Task: estimate the DFT-r2SCAN result for Sc5SbTe4 (R-3m).
Answer: rigidity modulus 39 GPa and Young's modulus 98 GPa

As measured, NaSnP (P63mc) has an optical gap of 0.95 eV (from a Tauc plot for an indirect gap, at an unstated temperature, by diffuse reflectance).
Task: estimate the HSE06+D3 result for hexagonal sodium tin phosphide NaSnP (P6₃mc).
Answer: theoretical lowest direct bandgap 2.08 eV, theoretical SOC-corrected band gap 1.03 eV, density ρ 4.02 g cm⁻³ and formation energy ΔEcp relative to the most competing phases -25 meV/atom

Task: estimate the r2SCAN+rVV10 result for tetragonal HfSiAs (P4/nmm).
Answer: transport spin polarization (negative if minority spins dominate) 0.00 %, rms electron velocity at the Fermi level 8.15 10⁵ m/s, lowest intraband plasma frequency over all polarization directions 2.70 eV, resistivity × mean free path (ρλ) 14.9 10⁻¹⁶ Ω m², ρ × λ (best axis) 11.1 10⁻¹⁶ Ω m² and resistivity × electron MFP, worst axis 48.9 10⁻¹⁶ Ω m²

Q: What does DFT-r2SCAN give for tetragonal scandium titanium nitride Sc₂TiN₃ (I4/mmm)?
A: The smallest eigenvalue of the plasma frequency tensor is 4.96 eV, the plasma frequency anisotropy ωp,mid/ωp,max along the principal axes is 1, the solar absorption efficiency of a flat surface is 55 %, the T_vis (daylight, 10 nm thick film) is 70 %, the −ε1/ε2 at 633 nm is 0.00 and the spectral reflectance at 633 nm is 12 %.

Task: estimate the DFT-r2SCAN result for tetragonal yttrium ruthenium germanide YRu₂Ge₂ (I4/mmm).
Answer: bulk modulus K 147 GPa

Q: What does DFT-r2SCAN give for monoclinic silver cadmium aluminum telluride AgCdAlTe₃ (Cm)?
A: The λ (r2SCAN, 0.1 holes/atom) is 0.20, the logarithmic average phonon frequency ω_log at 0.1 holes per atom in r2SCAN is 7.1 meV, the superconducting Tc from an anisotropic r2SCAN calculation at a hole concentration of 0.1 per atom is 0.0 K and the r2SCAN superconducting transition temperature at a doping of 0.1 holes per atom is 0.0 K.

Q: What does AMSET without the carriers' screening of phonons (r2SCAN's bands fitted to HSE06's, without spin-orbit coupling) give for monoclinic SiTe₂ (C2/c) (temperature: 600, bands: hse06, carriers: holes, doping: 19)?
A: The p-type carrier mobility at 600 K computed with AMSET is 13 cm² V⁻¹ s⁻¹, the AMSET-calculated p-type mobility at 600 K along the axis with the second-highest mobility is 12 cm² V⁻¹ s⁻¹, the Fröhlich scattering fraction for holes in the impurity-free crystal at 600 K is 83 %, the polar optical phonon scattering rate of holes in the pure crystal at 600 K is 92.3 per ps, the AMSET-calculated mobility at 600 K for a hole concentration of 10¹⁹ cm⁻³ is 9 cm² V⁻¹ s⁻¹ and the AMSET-predicted p-type electrical conductivity at a carrier density of 10¹⁹ cm⁻³ and T = 600 K is 15 S/cm.

Task: estimate the AMSET without the carriers' screening of phonons (r2SCAN's bands fitted to HSE06's, with spin-orbit coupling) result for rhombohedral sodium indium sulfide NaInS₂ (R3̄m).
Answer: Fröhlich scattering fraction for electrons in the impurity-free crystal at 600 K 96 %, ratio of the maximum n-type power factor along the best axis to the worst-axis power factor at the same carrier concentration (AMSET, 600 K) 1.9, (S²σ)_max along the best-performing axis (n-type, T = 600 K, AMSET) 8.8 μW/(cm K²), electrical conductivity at an electron concentration of 10¹⁹ cm⁻³ and 600 K (AMSET) 23 S/cm and AMSET-calculated mobility at 600 K for an electron concentration of 10¹⁹ cm⁻³ 14 cm² V⁻¹ s⁻¹

Q: What does DFT-PBEsol give for the (201) face of tetragonal ZrMo₇ intermetallic (P4/mmm)?
A: The work function is 4.00 eV.

Q: What does r2SCAN, for its lowest face give for Hf2N2Se (P-3m1)?
A: The surface formation energy per unit area is 0.96 J/m^2 and the ionisation potential (IP) of the facet is 6.22 eV.

Q: What does Meep, on r2SCAN+rVV10 with the gap of HSE06 give for triclinic mercury rhenium oxide Hg₂ReO₅ (P1̄)?
A: The flat-lens zone efficiency at λ = 532 nm is 43.3 %.

Q: What does Boltzmann equation in r2SCAN, with Na's mass set to 6.9 give for ilmenite-type NaNbO₃ (R3̄) (temperature: 300, mass of: Na, mass: 6.9)?
A: The wave-like tunneling fraction of the lattice thermal conductivity at room temperature from the Boltzmann transport equation in r2SCAN with the mass of one element altered is 5.99 %, the 4-phonon to total scattering rate ratio τ_4ph⁻¹/τ_tot⁻¹ for heat-carrying modes with one element's mass rescaled (phonon BTE, r2SCAN, 300 K) is 6.0 %, the mean free path above which phonons carry half of the heat at room temperature (Boltzmann transport equation, r²SCAN, altered mass for one element) is 26.9 nm, the a-axis lattice thermal conductivity κ_lat at room temperature with mass substitution on one element (r2SCAN, phonon BTE) is 7.45 W m⁻¹ K⁻¹, the κL along b at room temperature (r2SCAN, phonon BTE, modified mass for one element) is 7.45 W m⁻¹ K⁻¹ and the r²SCAN Boltzmann transport lattice thermal conductivity κ_lat along c at room temperature with an artificial mass for one element is 3.25 W m⁻¹ K⁻¹.

Task: estimate the DFT-r2SCAN result for rhombohedral CsPb₁₂ intermetallic (R3̄).
Answer: heat of formation -0.01 eV per atom

Task: estimate the DFT-HSE06 result for double perovskite Ba₂LuSbO₆.
Answer: theoretical lowest direct bandgap 5.41 eV and theoretical SOC-corrected band gap 5.41 eV

Task: estimate the r2SCAN+rVV10 result for orthorhombic cesium palladium arsenide Cs₂PdAs₂ (Cmcm).
Answer: heat of formation -0.66 eV per atom

Task: estimate the r2SCAN, for the best-conducting or the mean polarisation result for ErAs (Fm-3m) (remark: above a zero of ε1 at 0.54 eV that is too damped to count).
Answer: energy of the first plasmon for the polarisation of highest conductivity or averaged over polarisations 11.52 eV